Computed values

Formula & Symmetry & System & Method & Cell volume per atom [Å³/atom] & experimental value \\
\hline
Sn2Te3 & P1 & +1% biaxial strain in the (001) plane & r2SCAN meta-GGA & 35.1 & - \\
Al5GaInP7 & R3m, #160 & ε_biax = +1% in the (0001) plane & GGA-PBEsol & 21.4 & - \\
Pd5AuSb & P4/mmm & - & SCAN & 16.8 & - \\
Ga2Ni4ErLa & P-6m2, #187 & - & GGA-PBEsol & 16.8 & - \\
CaGa2Bi2 & P63/mmc & - & DFT-LDA & 28.6 & - \\
CuAuK2Se2 & C2/m, #12 & ε_biax = +1.5% in the (010) plane & MACE-MPA-0 (machine-learned potential) & 33.3 & - \\
Ag3Rb2CsAs2 & R-3m, #166 & - & HSE06 hybrid DFT & 31.8 & - \\
InFe2Ti & P4/mmm, #123 & up-up-down-down antiferromagnetic order & GGA-PBEsol & 13.5 & - \\
SnYLa2Sb & Pmc2_1, #26 & - & PET-MAD-S 1.6 (machine-learned potential) & 32.2 & - \\
Hf2Ca3Te7 & I4/mmm, #139 & - & GGA-PBEsol & 32.5 & - \\
A15 niobium-three-tin & - & ε_biax = -2% in the (110) plane & PET-OMat-S (machine-learned potential) & 18.6 & unstrained Nb3Sn (Pm-3n): volume = 18.64 Å³/atom (diffraction) \\
Zn2HgCdSe4 & Pm, #6 & - & r2SCAN meta-GGA & 25.7 & - \\
Cr3Ta2C2N3 & P3m1, #156 & ε_biax = -2.25% in the (0001) plane & GGA-PBEsol & 8.9 & - \\
BiIn3Ag2 & Fmm2, #42 & - & HSE06 hybrid DFT & 23.9 & - \\
carbon dioxide (CO2) & Pbcn, #60 & under an applied pressure of 1 GPa & HSE06+D3 & 14.1 & CO2 (Pa-3) at ambient pressure: volume = 14.82 Å³/atom (150 K, diffraction) \\
Pb3Mg2S3Se2 & Imm2, #44 & under an applied pressure of 8 GPa & r2SCAN meta-GGA & 21.8 & - \\
Ca2VO3 & Immm & - & GGA-PBEsol & 11.9 & - \\
Zn2Ni4HfGe & P4/mmm, #123 & - & vdW-DF3-opt1 & 12.7 & - \\
AlGa6N2As5 & Cm, #8 & ε_[010] = -3.6%, uniaxial & GGA-PBEsol & 18.5 & - \\
LiCuBi2O2S2 & P-4m2 & - & r2SCAN+D3(BJ) & 15.8 & - \\
RuNaS2 & P-3m1, #164 & - & revTPSS & 17.8 & - \\
tellurite (tellurium(IV) oxide) & - & ε_[001] = +1.6%, uniaxial & rev-vdW-DF2 & 15.2 & unstrained TeO2 (Pbca): volume = 15.36 Å³/atom (diffraction) \\
caesium hexafluorouranate(V) (CsUF6) & R-3, #148 & - & HISS & 20.8 & volume = 19.58 Å³/atom (diffraction) \\
ZnHg2MgTe4 & Pmm2, #25 & ε_[001] = -2%, uniaxial & PET-OMat-S (machine-learned potential) & 34.2 & - \\
wurtzite cadmium(II) selenide & P6_3mc, #186 & - & rev-vdW-DF2 & 29.1 & volume = 28.05 Å³/atom (diffraction) \\
Co2NpGe2 & I4/mmm, #139 & - & GGA-PBEsol & 15.2 & - \\
SrGeV2O8 & P-3, #147 & - & PET-MAD-S 1.6+D3(BJ) (machine-learned potential) & 13.3 & - \\
CuTeAsSe & R3m, #160 & - & mBEEF & 25.7 & - \\
Ti2FeTe4 & C2/m, #12 & - & r2SCAN meta-GGA & 22.3 & - \\
CoNi2Ge & F-43m, #216 & - & DFT-LDA & 10.6 & - \\
PdRuAs & F-43m, #216 & - & PET-OMat-S (machine-learned potential) & 16.2 & - \\
TlSrO3 & Pm-3m, #221 & - & r2SCAN meta-GGA & 15.1 & - \\